Simulation summary

Rh2Ni [C2/m], on the lattice of Co2Ni | r2SCAN | average nearest-neighbour interatomic distance: 2.429 angstrom | Rh-site bond length averaged over the 12 nearest neighbours: 2.473 angstrom
Cr₃Sn [Pm3̄n], constrained to the Cr₃Al lattice | SevenNet-0 (machine-learned potential) | K0: 427 GPa
Ga3In2N4Sb [Cm] | MACE-MPA-0 (machine-learned potential) | K0: 93 GPa
BaLuTe₂Br [P4/mmm] | r2SCAN | hole conductivity effective mass (directional harmonic mean): 0.383 m_e | arithmetic mean of the Voigt and Reuss shear moduli: 21.71 GPa | VRH-averaged elastic modulus E: 55.30 GPa | elastic stiffness coefficient c11: 84.27 GPa | elastic stiffness coefficient c12: 22.91 GPa
Ti₅Ni₃ [P4/mmm] | MEAM (force field) | arithmetic mean of the Voigt and Reuss shear moduli: 58.07 GPa | VRH-averaged elastic modulus E: 151.8 GPa | elastic stiffness coefficient c11: 197.3 GPa | elastic stiffness coefficient c12: 89.01 GPa | elastic stiffness coefficient c13: 110.4 GPa | elastic stiffness coefficient c33: 165.9 GPa
Ru2Pt4CoCu [C222] | PBEsol | transverse elastic wave velocity in the polycrystal: 2.696 km s⁻¹ | ΘD (elastic): 375.5 K
C5H5Br3GaN [P21/c] | rVV10 | length of lattice vector a: 6.664 angstrom | b-axis lattice constant: 16.08 angstrom | lattice constant c: 10.13 angstrom | mass density: 2.671 g/cm^3 | average nearest-neighbour interatomic distance: 1.421 angstrom | β angle of the conventional unit cell: 117.2 degrees [experiment: a = 6.662, b = 16.146 Å (single crystal, 123 K, single-crystal X-ray diffraction, on the paper's own axes)]
Rb₂CsNbO₄ [I4̄2m] | r2SCAN (remark: doubtful) | hole conductivity effective mass (directional harmonic mean): 2.968 m_e
Ge₄Si₅C₃ [Pm], pressure: 8 GPa | GFN1-xTB (tight binding) | average volume per atom: 16 Å³ per atom
SmCuO₂ [R3̄m] | r2SCAN | magnetization M: 1.2 μ_B/atom
HfTiSe₂Te₂ [P3m1] | MGGAC (remark: doubtful: the average over energy may be far from the value at the Fermi level itself, and can even change the other way) | D(E) averaged from about 0.4 eV below to about 0.4 eV above EF: 0.326 states/eV per atom
Ba2ScBiSn2O9 [Cmmm] | WC | calculated band gap: 2.2 eV
TiNiGe [P6̄2m], +0.8% (101̄0) biaxial strain | r2SCAN | average volume per atom: 14 Å³ per atom
HfZr₂VTe₈ [P2/m] | rVV10 | lowest q = 0 optical phonon frequency ν_opt (minus sign if imaginary): 24.39 cm⁻¹
TiNi₆As [P4/mmm] | PBEsol+DMFT | largest long-lived d-shell local moment in the paramagnetic state: 0.073 μ_B | largest equal-time local magnetic moment of any d shell: 1.595 μ_B | ratio of the quasiparticle effective mass to the band mass: 1.393
CuAu-ordered GaP₀.₅As₀.₅, -2% (001) biaxial strain | WC | strain energy: 7.094 meV per atom | mean in-plane stress (negative in compression): -2.674 GPa
Rh₅CuGa₄ [P4/mmm] | PET-OMat-S (machine-learned potential) | lowest q = 0 optical phonon frequency ν_opt (minus sign if imaginary): 53.35 cm⁻¹
MnTe [P4/nmm], on the lattice of CoTe | HSE06 | magnetization M: 2.1 μ_B/atom
LaSc3S6 [Imm2] | PBEsol | average volume per atom: 22 Å³ per atom
C₉H₈BrNO₂ [P1̄], pressure: 8 GPa | r2SCANh | calculated minimum direct band gap: 2.140 eV
PbZn5Se4Te2 [P3m1] | PET-OMat-S (machine-learned potential) | formation energy from the elements: -0.5 eV atom⁻¹
KAuTeSe₂ [C2/c] | PET-OMat-S+D3(BJ) (machine-learned potential) | average volume per atom: 29 Å³ per atom
Cu₉ZnGa₂ [P4/mmm] | PBEsol | reflectance R at λ = 589 nm: 67.94 % | 589 nm refractive index: 1.305 | k at 589 nm: 3.312 | 193 nm refractive index: 1.152 | k at 193 nm: 1.851
C₇H₇Cl₂CuN₇ [P1̄] | LDA | magnetization M: 0.0 μ_B/atom